DFT results

Task: estimate the DFT-LDA result for Ga<sub>3</sub>AlPAs<sub>3</sub> [Pmm2] ([010] axis strained uniaxially by -1.5%).
Answer: volume 21.6 Å³ per atom

Q: What does HISS give for HfW<sub>2</sub>VC<sub>4</sub> [P4/mmm] (using the HfTa<sub>2</sub>VC<sub>4</sub> cell parameters)?
A: The computed band gap is 0.00 eV.

Q: What does DFT (PBEsol) give for Sr5MgSe5S [Cm]?
A: The formation energy is -1.92 eV per atom.

Task: estimate the DFT-LDA result for TiNiCoAl [F-43m].
Answer: formation energy -0.66 eV per atom

Task: estimate the HSE12 result for Au6AgPd [Cmmm].
Answer: computed band gap 0.00 eV

Task: estimate the PET-OMat-S (machine-learned potential) result for ceria (CeO2) [Fm-3m].
Answer: volume 13.6 Å³ per atom
In experiments on it, the volume is 13.19 Å³/atom (295 K, diffraction).

Task: estimate the r2SCAN meta-GGA result for wolframite-type InNbO<sub>4</sub> (shear strain of +1.5% between the [100] and [010] directions).
Answer: computed smallest direct gap 3.893 eV

Q: What does DFT (PBEsol) give for SrZrAu<sub>2</sub> [P4/mmm]?
A: The elastic constant C13 is 58.23 GPa, the elastic constant C33 is 139.7 GPa, the elastic constant C44 is 28.30 GPa, the Drude plasma energy (mean over directions) is 4.237 eV, the Drude plasma energy (in the basal plane) is 4.851 eV and the Drude plasma energy (along c) is 2.604 eV.

Task: estimate the DFT (PBEsol) result for YCdInO<sub>4</sub> [R3m].
Answer: lowest optical phonon at the zone centre (negative if imaginary) 52.53 cm⁻¹

Q: What does DD-r2SCANH give for Ca4Po3Te [Pm-3m] (+3.6% biaxial strain in the (001) plane, other dimensions held)?
A: The computed smallest direct gap is 2.795 eV.

Q: What does N12 give for CdZnHg<sub>2</sub>SeTe<sub>3</sub> [Cm]?
A: The bulk modulus is 41 GPa.

Q: What does HSE06+D3(BJ) give for TlIn<sub>3</sub>H<sub>4</sub>S<sub>4</sub> [P1]?
A: The electron effective mass is 0.32 electron masses.

Q: What does HSE06+D3(BJ) give for HfZrTiS6 [P3m1]?
A: The computed band gap is 0.96 eV.

Task: estimate the GAM result for Ba<sub>2</sub>Mg<sub>2</sub>P<sub>2</sub>O [I4/mmm].
Answer: volume 23.3 Å³ per atom

Task: estimate the DFT-LDA result for Ag<sub>2</sub>SnGeBr<sub>6</sub> [R3] ([0001] axis strained uniaxially by -3%).
Answer: computed band gap 2.39 eV

Task: estimate the HSE06 hybrid DFT result for PtIn<sub>2</sub> [Fm-3m] ([110] axis strained uniaxially by +0.75%).
Answer: volume 22.0 Å³ per atom
In experiments on unstrained PtIn2 (Fm-3m), the volume is 21.48 Å³/atom (diffraction).